Relaxed structures from a DFT study of Na on C's site in SiC (F-43m); Na relaxed off the site

They can include metastable forms, forms that only their symmetry keeps from distorting, and reference structures, such as a clean host or a free molecule. Many lattices were held, and may come from another functional.

A supercell with the defect (31 C, 1 Na and 32 Si atoms, charge +2, net moment 1 μB), relaxed in r2SCAN:
64
Lattice="0 8.7081 0 -8.7081 0 0 0 0 8.7081" pbc="T T T"
Si -4.315 0.003 0.001
Si -0.143 0.015 0.012
Si -0.015 4.376 0
Si -6.547 6.543 0.014
Na -6.699 1.079 1.084
C -3.256 1.09 1.088
C -5.418 3.285 1.081
C -1.119 3.283 1.06
C -7.624 5.444 1.088
C -3.245 5.444 1.088
C -5.417 7.603 1.095
C -1.119 7.605 1.116
Si -4.316 2.177 2.175
Si -0.14 2.164 2.162
Si -6.548 4.346 2.163
Si -2.176 4.355 2.18
Si -4.311 6.482 2.198
Si -0.015 6.513 2.176
Si -2.197 8.69 2.197
Si -6.133 8.224 2.664
C -7.63 3.211 3.209
C -5.417 1.083 3.283
C -1.119 1.063 3.28
C -3.262 3.264 3.262
C -5.454 5.418 3.265
C -1.092 5.433 3.263
C -7.665 7.569 3.317
C -3.261 7.601 3.285
Si -6.547 2.165 4.344
Si -0.016 4.333 4.331
Si -4.346 4.35 4.348
Si -0.015 0.002 4.373
Si -2.176 2.182 4.353
Si -6.527 6.478 4.408
Si -2.166 6.52 4.366
Si -4.311 8.689 4.404
C -7.624 1.09 5.442
C -3.245 1.09 5.442
C -5.454 3.267 5.416
C -1.092 3.266 5.43
C -7.65 5.444 5.442
C -3.27 5.444 5.442
C -5.454 7.621 5.469
C -1.091 7.623 5.454
Si -6.548 0.016 6.54
Si -4.311 2.2 6.48
Si -0.015 2.179 6.51
Si -6.527 4.41 6.476
Si -2.166 4.368 6.518
Si -4.346 6.538 6.536
Si -2.176 8.706 6.531
Si -0.016 6.555 6.553
C -5.418 1.098 7.601
C -1.12 1.118 7.603
C -7.666 3.319 7.567
C -3.262 3.287 7.599
C -5.454 5.47 7.619
C -1.092 5.456 7.621
C -3.262 7.624 7.622
C -7.63 7.678 7.676
Si -6.138 2.662 8.225
Si -2.197 2.199 8.688
Si -4.311 4.406 8.687
Si -2.177 6.533 8.704

A supercell with the defect (107 C, 1 Na and 108 Si atoms, charge +2, net moment 1 μB), relaxed in r2SCAN:
216
Lattice="0 13.0622 0 -13.0622 0 0 0 0 13.0622" pbc="T T T"
Si -4.354 8.706 -0.001
Si -0.006 8.703 0.001
Si -10.9 10.877 0.015
Si -2.2 10.866 0.003
Si -0.15 13.043 0.008
Si -4.357 13.059 -0.001
Na -11.08 1.195 0.989
C -7.6 1.089 1.088
C -3.272 1.085 1.092
C -9.753 3.293 1.084
C -5.438 3.269 1.091
C -1.12 3.276 1.066
C -11.972 5.44 1.08
C -3.271 5.448 1.086
C -7.595 5.467 1.092
C -9.796 7.621 1.092
C -5.436 7.622 1.089
C -1.09 7.617 1.091
C -11.977 9.794 1.1
C -7.605 9.781 1.084
C -3.274 9.786 1.096
C -1.128 11.946 1.124
C -9.782 11.965 1.107
C -5.441 11.968 1.092
Si -8.661 2.183 2.167
Si -4.357 2.178 2.181
Si -0.152 2.17 2.197
Si -10.887 4.354 2.157
Si -6.521 4.36 2.177
Si -2.196 4.365 2.179
Si -8.707 6.532 2.179
Si -4.355 6.531 2.179
Si -0.002 6.529 2.175
Si -10.887 8.695 2.183
Si -6.52 8.692 2.185
Si -2.185 8.696 2.181
Si -8.65 10.83 2.202
Si -0.023 10.847 2.184
Si -4.361 10.872 2.184
Si -2.219 13.042 2.197
Si -6.511 13.056 2.183
Si -10.584 12.65 2.588
C -11.974 3.208 3.212
C -9.782 1.069 3.274
C -5.441 1.085 3.272
C -1.129 1.053 3.294
C -7.617 3.263 3.268
C -3.266 3.261 3.267
C -9.803 5.431 3.258
C -5.441 5.44 3.268
C -1.088 5.434 3.259
C -11.976 7.614 3.268
C -7.619 7.613 3.269
C -3.266 7.611 3.27
C -9.793 9.783 3.279
C -5.443 9.784 3.273
C -1.099 9.783 3.278
C -12.012 11.9 3.339
C -7.601 11.962 3.277
C -3.285 11.958 3.281
Si -0.01 4.338 4.34
Si -10.9 2.162 4.363
Si -6.52 2.179 4.358
Si -2.2 2.174 4.374
Si -8.712 4.352 4.352
Si -4.354 4.355 4.356
Si -10.886 6.523 4.351
Si -6.528 6.526 4.358
Si -2.178 6.524 4.356
Si -8.696 8.689 4.369
Si -4.352 8.698 4.361
Si -0.01 8.689 4.361
Si -10.878 10.803 4.436
Si -6.514 10.867 4.372
Si -2.189 10.874 4.365
Si -8.65 13.037 4.409
Si -4.361 13.055 4.368
Si -0.023 13.055 4.392
C -11.977 1.077 5.446
C -9.804 3.254 5.431
C -5.44 3.265 5.442
C -1.089 3.255 5.437
C -11.976 5.427 5.428
C -7.623 5.438 5.438
C -3.265 5.438 5.441
C -9.8 7.612 5.444
C -5.443 7.614 5.445
C -1.093 7.61 5.446
C -7.605 1.093 5.458
C -3.274 1.081 5.453
C -11.99 9.764 5.475
C -7.617 9.789 5.45
C -3.269 9.788 5.451
C -9.793 11.96 5.456
C -5.443 11.967 5.455
C -1.099 11.962 5.456
Si -8.71 2.18 6.535
Si -4.354 2.178 6.534
Si -0.006 2.176 6.536
Si -10.887 4.351 6.526
Si -6.527 4.357 6.526
Si -2.178 4.354 6.528
Si -8.704 6.53 6.529
Si -4.352 6.529 6.532
Si -0.004 6.524 6.528
Si -10.883 8.691 6.549
Si -6.525 8.702 6.538
Si -2.179 8.702 6.537
Si -4.352 10.878 6.542
Si -0.01 10.878 6.55
Si -10.887 13.057 6.544
Si -6.52 13.055 6.547
Si -2.185 13.058 6.543
Si -8.696 10.87 6.55
C -9.796 1.085 7.618
C -5.436 1.088 7.618
C -1.09 1.086 7.622
C -11.978 3.265 7.615
C -7.615 3.267 7.609
C -3.263 3.266 7.614
C -9.799 5.447 7.609
C -5.441 5.444 7.615
C -1.092 5.442 7.615
C -11.979 7.62 7.619
C -7.62 7.62 7.62
C -3.266 7.618 7.621
C -9.8 9.795 7.627
C -5.443 9.794 7.626
C -1.093 9.794 7.629
C -11.976 11.971 7.626
C -7.619 11.97 7.627
C -3.266 11.97 7.628
Si -0.002 0.002 8.711
Si -10.885 2.182 8.694
Si -6.516 2.183 8.691
Si -2.181 2.18 8.704
Si -8.696 4.369 8.685
Si -4.349 4.359 8.7
Si -0.007 4.358 8.698
Si -10.883 6.547 8.692
Si -6.525 6.536 8.703
Si -2.177 6.533 8.706
Si -8.704 8.711 8.709
Si -4.352 8.708 8.71
Si -0.004 8.712 8.716
Si -10.886 10.888 8.716
Si -6.528 10.882 8.714
Si -2.178 10.883 8.715
Si -8.707 13.061 8.708
Si -4.355 13.06 8.708
C -11.972 1.097 9.799
C -7.595 1.085 9.773
C -3.271 1.092 9.792
C -9.788 3.278 9.76
C -5.438 3.27 9.783
C -1.094 3.269 9.792
C -3.265 5.447 9.793
C -11.985 5.475 9.765
C -7.616 5.45 9.789
C -9.799 7.63 9.792
C -5.441 7.624 9.796
C -1.092 7.625 9.798
C -11.976 9.811 9.813
C -7.623 9.801 9.802
C -3.265 9.798 9.801
C -9.803 11.982 9.808
C -5.441 11.971 9.799
C -1.087 11.98 9.806
Si -8.643 2.205 10.827
Si -10.872 4.428 10.811
Si -10.887 0.02 10.885
Si -6.521 0 10.879
Si -4.359 2.182 10.875
Si -0.008 2.183 10.868
Si -6.507 4.372 10.867
Si -2.182 4.36 10.88
Si -4.349 6.54 10.88
Si -0.007 6.542 10.881
Si -8.696 6.555 10.871
Si -10.887 8.713 10.888
Si -6.527 8.713 10.882
Si -2.178 8.711 10.885
Si -8.712 10.888 10.887
Si -4.354 10.883 10.885
Si -0.01 10.899 10.902
Si -2.196 13.06 10.874
C -9.753 1.093 11.947
C -12.008 3.323 11.916
C -5.438 1.086 11.97
C -1.119 1.111 11.964
C -7.578 3.279 11.961
C -3.281 3.275 11.965
C -1.094 5.448 11.97
C -9.788 5.479 11.962
C -5.438 5.456 11.969
C -11.978 7.625 11.974
C -7.615 7.63 11.972
C -3.263 7.625 11.974
C -9.804 9.808 11.985
C -5.44 9.797 11.974
C -1.089 9.803 11.984
C -11.974 12.027 12.031
C -7.617 11.972 11.976
C -3.266 11.972 11.978
Si -10.405 2.727 12.512
Si -8.643 4.412 13.035
Si -8.661 0.01 13.057
Si -6.505 2.186 13.053
Si -2.214 2.189 13.05
Si -4.359 4.364 13.057
Si -0.009 4.371 13.056
Si -10.885 6.545 13.057
Si -6.516 6.549 13.056
Si -2.181 6.536 13.059
Si -8.71 8.704 13.059
Si -6.52 10.881 13.06

A supercell with the defect (31 C, 1 Na and 32 Si atoms, charge +2, net moment 1 μB), relaxed in HSE06 with r2SCAN's correction to the forces for the k-mesh:
64
Lattice="0 8.6873 0 -8.6873 0 0 0 0 8.6873" pbc="T T T"
Si -4.301 0.003 -0.001
Si -0.14 0.009 0.017
Si -6.529 6.524 0.013
Na -6.689 1.121 1.058
C -3.246 1.084 1.088
C -5.396 3.278 1.084
C -1.113 3.27 1.061
C -7.604 5.427 1.088
C -3.234 5.43 1.087
C -5.406 7.586 1.101
C -1.114 7.582 1.119
Si -4.301 2.173 2.169
Si -0.141 2.156 2.164
Si -6.525 4.333 2.158
Si -2.167 4.343 2.175
Si -4.294 6.463 2.192
Si -0.012 6.491 2.172
Si -2.191 8.667 2.192
Si -6.154 8.234 2.625
C -7.61 3.197 3.202
C -5.406 1.071 3.274
C -1.115 1.053 3.278
C -3.252 3.253 3.258
C -5.44 5.41 3.261
C -1.088 5.416 3.259
C -7.641 7.543 3.316
C -3.258 7.58 3.28
Si -6.529 2.159 4.335
Si -2.166 2.175 4.344
Si -4.334 4.339 4.338
Si -0.012 4.319 4.321
Si -0.012 0 4.369
Si -6.511 6.455 4.405
Si -2.159 6.502 4.357
Si -4.294 8.668 4.397
C -7.604 1.084 5.433
C -3.234 1.085 5.43
C -5.44 3.256 5.401
C -1.086 3.253 5.42
C -7.634 5.428 5.432
C -3.261 5.427 5.432
C -5.44 7.599 5.449
C -1.088 7.6 5.444
Si -6.525 0.014 6.526
Si -4.297 2.194 6.465
Si -0.009 2.174 6.499
Si -6.51 4.397 6.462
Si -2.155 4.355 6.504
Si -4.334 6.521 6.521
Si -0.012 6.538 6.541
Si -2.167 8.684 6.517
C -5.396 1.088 7.582
C -1.112 1.111 7.59
C -7.645 3.309 7.551
C -3.249 3.276 7.584
C -1.086 5.44 7.606
C -5.44 5.458 7.603
C -3.252 7.602 7.607
C -7.61 7.658 7.662
Si -6.094 2.673 8.186
Si -2.187 2.192 8.668
Si -4.297 4.394 8.665
Si -0.009 4.36 8.686
Si -2.166 6.516 8.684

A supercell with the defect (31 C, 1 Na and 32 Si atoms, charge +2, net moment 1 μB), relaxed in PBEsol with r2SCAN's correction to the forces for the k-mesh:
64
Lattice="0 8.7165 0 -8.7165 0 0 0 0 8.7165" pbc="T T T"
Si -4.317 0.001 0
Si -0.142 0.005 -0.001
Si -6.548 6.548 0.012
Na -6.729 1.068 1.098
C -3.257 1.089 1.091
C -5.42 3.286 1.085
C -1.117 3.285 1.061
C -7.629 5.448 1.091
C -3.242 5.446 1.091
C -5.417 7.606 1.095
C -1.117 7.611 1.119
Si -4.317 2.179 2.178
Si -0.139 2.179 2.173
Si -6.549 4.352 2.166
Si -2.173 4.359 2.184
Si -4.309 6.486 2.199
Si -0.01 6.52 2.179
Si -2.196 8.699 2.198
Si -6.125 8.225 2.673
C -7.635 3.215 3.216
C -5.417 1.086 3.29
C -1.117 1.061 3.285
C -3.263 3.266 3.267
C -5.458 5.423 3.27
C -1.091 5.436 3.268
C -7.672 7.572 3.325
C -3.263 7.607 3.289
Si -6.548 2.168 4.349
Si -0.013 4.337 4.334
Si -0.01 0.001 4.376
Si -2.173 2.185 4.356
Si -4.348 4.355 4.353
Si -6.533 6.482 4.414
Si -2.164 6.527 4.369
Si -4.309 8.698 4.41
C -7.629 1.089 5.448
C -3.242 1.089 5.45
C -5.458 3.269 5.428
C -1.092 3.267 5.437
C -7.662 5.447 5.449
C -3.271 5.448 5.449
C -5.458 7.626 5.473
C -1.091 7.628 5.46
Si -6.549 0.014 6.544
Si -4.309 2.2 6.484
Si -0.011 2.181 6.514
Si -6.532 4.417 6.479
Si -2.165 4.372 6.524
Si -4.348 6.543 6.541
Si -2.174 8.713 6.537
Si -0.013 6.562 6.559
C -5.42 1.096 7.61
C -1.118 1.119 7.61
C -7.672 3.324 7.573
C -3.267 3.288 7.609
C -5.458 5.468 7.628
C -1.092 5.459 7.629
C -3.263 7.629 7.63
C -7.635 7.68 7.682
Si -6.147 2.657 8.24
Si -2.197 2.2 8.696
Si -4.309 4.412 8.697
Si -0.011 4.382 8.715
Si -2.174 6.54 8.711
